Calculated properties

Crystal, Symmetry, Case, observed, Method, Remark, Result
HfZr₂Ni₃Sn₃, "Imm2, no. 44", -, -, SevenNet-0 (machine-learned potential), -, shear modulus (Hill average) 30.82 GPa; Young's modulus (Hill average) 85.12 GPa
GeSiO₄, "Cmmm, no. 65", "point defect In(Si), 1 in 4", -, PBE+D3, -, substitution energy 5.77 eV
hafnium(IV) silicate (HfSiO₄), "I4₁/amd, no. 141", "point defect Nb(Hf), 25% Nb", undoped HfSiO4 (amorphous): band gap = 6.0 eV, HSE06@PBE, -, theoretical widest gap near the Fermi level 3.469 eV; theoretical gap between filled and empty levels 2.596 eV; net spin moment of the cell 1 μB; largest spin moment on one atom 0.753 μB
monoclinic AlGaO3, C2/m, "(100) surface, 17.7 Å film", -, GGA-PBE, -, ionization energy 7.04 eV
lead(II) titanate (PbTiO₃), "R3m, no. 160", -, -, HSE06, -, theoretical band gap 3.63 eV
TaSi₃C₂Ge₂, "P3m1, no. 156", "(112̄0) facet, 5.1 Å film", -, r²SCAN, doubtful: it includes the strain energy of another functional's geometry, surface energy 0.92 J/m2
Pb₄SnSe₃Te₂, "Cm, no. 8", "point defect Bi(Te) (site 2 of 2), 1 in 6", -, GGA-PBE, "doubtful: the moment doesn't fit the electron count, so bands are partly filled on this k-mesh", net spin moment of the cell 0.523 μB; largest spin moment on one atom 0.091 μB
zinc-blende SiGe, -, -, -, r2SCAN+rVV10, -, volume 21.3 Å³/atom
RhCoAl₂, "P4/mmm, no. 123", -, -, GGA-PBE, -, volume 12.6 Å³/atom
CsRbO2, Imm2, "(100) surface, 10.5 Å film", -, GGA-PBE, -, electron affinity 1.08 eV
Ru2PtNi, Cm, "(010) surface, 5.3 Å film", -, GGA-PBEsol, -, density of states within about 0.2 eV of the Fermi level 1.545 states/eV per atom
HfZr₄N₅, "R3̄m, no. 166", -, -, GGA-PBE, doubtful: it includes the strain energy of another functional's geometry, energy of formation -1.97 eV/atom
Sr₂ZrTiO₆, "I4/m, no. 87", "point defect Cl(O) (6-fold site), 1 in 24", -, optB88-vdW, doubtful: it includes the strain energy of another functional's geometry, substitution energy 3.95 eV
molybdic anhydride (MoO₃), "P4/nmm, no. 129", -, -, GGA-PBE, -, highest zone-centre vibration of the computed cell 959.4 cm⁻¹
Nb2S2TeSe, -, sheet, -, LDA, doubtful: it includes the strain energy of another functional's geometry, energy of mixing from NbSSe and NbSTe as such sheets 5.777 meV/atom
TaSi₂C₂Sn, "P3m1, no. 156", "(112̄0) facet, 7.8 Å film", -, PET-OMat-S (machine-learned potential), -, surface energy 1.58 J/m2
Ga2AlP2Sb, P3m1, "neutral Sb vacancy, 24-atom cell, from the pure elements", -, GGA-PBEsol, doubtful, defect formation energy 1.87 eV
disodium carbonate (Na₂CO₃), "P6₃/mmc, no. 194", -, "Na2CO3 (C2/m): volume = 11.39 Å³/atom (110 K, diffraction)", PBEsol+D3, -, volume 11.9 Å³/atom
In₃Al₂P₅, "I4̄m2, no. 119", "(100) facet, 4.0 Å film", -, PET-OMAD-S (machine-learned potential), -, surface energy 0.68 J/m2
GaS, R-3m, "sheet, 2 layers", -, PBE+D3(BJ), -, electron affinity 3.96 eV
CrTaSe₄, "Pmn2₁, no. 31", "nanosheet, 1 layer", -, GGA-PBE, -, net moment 0.46 μB/atom
potassium aluminium molybdate (KAlMo₂O₈), "P3̄m1, no. 164", "neutral point defect Moᵢ, 36-atom cell, from the pure elements", -, GGA-PBE, -, defect formation energy 4.59 eV
HfZr₂CN₂, "Immm, no. 71", "(010) facet, 9.2 Å film", -, GGA-PBE, -, work function 2.49 eV
ScBiAl₂O₆, "R3, no. 146", "neutral point defect V(Bi), 40-atom cell", -, HSEsol, -, theoretical widest gap near the Fermi level 3.588 eV; theoretical gap between filled and empty levels 0.671 eV; net spin moment of the cell 2.998 μB; largest spin moment on one atom 0.222 μB